1. Cu1 In1 (space group P4/mmm, no. 123), initial symmetry P4/mmm: PBEsol density of states N(E) averaged over approximately EF ± 0.2 eV 0.367 states/eV per atom, avg. Fermi velocity vF 11.12 10⁵ m/s
2. TaNbC2 (space group P-6), +2.4% biaxial strain in the (0001) plane: PBEsol length of lattice vector a 5.372 angstrom, c 5.888 angstrom, density 10.09 g/cm3, average nearest-neighbor distance 2.162 angstrom, minimum first-shell distance around C 2.140 angstrom, maximum first-shell C–neighbour separation r_max 2.220 angstrom
3. zinc-blende Si0.5Sn0.5: MS2 directionally averaged hole effective mass (harmonic mean) 0.141 m_e
4. O5 Sb2 (space group P2_1/c, no. 14), under 2.5 GPa: r2SCAN maximum first-shell Sb–neighbour separation r_max 2.138 angstrom, relative volume change -1.563 %
5. Au1 Co1 Fe1 (space group Pmm2, no. 25): PBEsol density 13.19 g/cm3, average nearest-neighbor distance 2.501 angstrom, length of lattice vector a 2.691 angstrom, unit-cell parameter b 3.581 angstrom, c 8.144 angstrom, mean bond length between the Au site and its 12 nearest neighbours 2.692 angstrom
6. Ga2Al2N3As (space group Cm), +3% biaxial strain in the (010) plane: LDA density of states N(E) averaged over approximately EF ± 0.2 eV 0.091 states/eV per atom, ΔE vs. the undeformed cell 17.23 meV/atom, mean biaxial stress (tension positive) 6.731 GPa
7. Al1 In1 N3 Sc1 (space group Imm2, no. 44), +1.6% uniaxial deformation along [001]: PBEsol length of lattice vector a 3.099 angstrom, unit-cell parameter b 4.439 angstrom, c 9.451 angstrom, density 5.843 g/cm3, average nearest-neighbor distance 2.132 angstrom, minimum first-shell distance around Sc 2.150 angstrom
8. Pb7 S4 Se3 (space group R3m, no. 160): LDA (remark: doubtful: the gap is so narrow that the bands may be inverted) directionally averaged hole effective mass (harmonic mean) 0.089 m_e
9. As1 Ga3 N1 P1 (space group P3m1, no. 156): PET-OMat-S (machine-learned potential) shear modulus (VRH average) 43.51 GPa, E_VRH 110.3 GPa, elastic stiffness coefficient c11 132.9 GPa, elastic stiffness coefficient c12 50.69 GPa, elastic stiffness coefficient c13 41.82 GPa, elastic stiffness coefficient c33 179.9 GPa
10. Co1 Pt1 (space group P6_3/mmc, no. 194), FM state: LDA density of states N(E) averaged over approximately EF ± 0.4 eV 1.168 states/eV per atom, degree of spin polarisation around EF -58.50 %, maximum site-projected spin moment 1.846 Bohr magnetons [lab value: Co1 Pt1 (P4/mmm): ordered moment = 1.7 μB (powder, for Co, neutron diffraction)]
11. SiP2O7 (space group P63/m), +1.5% biaxial strain in the (0001) plane: PBEsol (remark: without LO-TO splitting) highest phonon wavenumber at q = 0 (without LO–TO splitting) 1256 cm-1 [lab value: unstrained SiP2O7 (cubic, Pa-3): highest zone-centre phonon = 1234 cm⁻¹ (polycrystal, Ag mode, Raman spectroscopy)]
12. Fe1 Mn1 Ni2 (space group Pmmm, no. 47): LDA (VWN) magnetization M 0.00 μB per atom
13. Co1 Ga2 Pd4 (space group Pnma, no. 62): PBE magnetization M 0.00 μB per atom
14. WZ InAs: r²SCAN+D3(BJ) elastic stiffness coefficient c33 118.2 GPa, elastic stiffness coefficient c44 23.29 GPa, Poisson's ratio from the Hill-averaged bulk and shear moduli 0.293, empirically estimated Vickers hardness 4.314 GPa, longitudinal wave velocity of the polycrystalline aggregate 4.169 km/s, isotropic aggregate VS 2.256 km/s [lab value: InAs (F-43m): Poisson's ratio = 0.3, longitudinal speed of sound = 4.2 km/s, transverse speed of sound = 2.35 km/s; InAs (zincblende, F-43m): Knoop hardness = 374 kgf/mm² (300 K)]
15. Cs2 Mn1 S2 (space group Ibam, no. 72): PBEsol maximum site-projected spin moment 4.155 Bohr magnetons
16. LuF3 (space group P-3m1), +3% shear strain between [1-100] and [11-20]: PBEsol lowest ω_opt(Γ) (< 0 if imaginary) 124.5 cm-1, ε∞ (isotropic average) 2.473, zero-frequency electronic refractive index (directional average) 1.573 [lab value: unstrained LuF3 (Pnma): electronic permittivity = 2.367 (along b, 295 K, polarized infrared reflectance), refractive index = 1.525 (at 589 nm)]
17. Li2TlBiCl6 (space group Fm-3m): SCAN calculated VBM–CBM gap 1.93 eV
18. F3 Hg1 Zn1 (space group R-3c, no. 167): PBEsol (remark: without LO-TO splitting) highest phonon wavenumber at q = 0 (without LO–TO splitting) 476 cm-1
19. orthorhombic InS (space group Pnnm): PBEsol V/N 23.1 Å³ per atom [lab value: volume = 23.29 Å³/atom (diffraction)]
20. Sc3V3Tl2C2 (space group P-4m2), +1% biaxial strain in the (110) plane: r2SCAN (remark: doubtful) V/N 16.7 Å³ per atom
21. Br2 Sn1 (space group Pnma, no. 62): r²SCAN+rVV10 (remark: doubtful) directionally averaged hole effective mass (harmonic mean) 2.398 m_e
22. WSe3 (space group P-421m), -0.8% biaxial strain in the (001) plane: PBE+D3(BJ) ΔE vs. the undeformed cell 0.335 meV/atom, mean biaxial stress (tension positive) -0.171 GPa
23. Mg1 P2 S6 Sn1, ultrathin sheet: HSEsol calculated VBM–CBM gap 2.64 eV
24. C1 Cr1 S1 (space group Pmn2_1, no. 31), +0.8% isotropic strain within the (001) plane: LDA V/N 10.7 Å³ per atom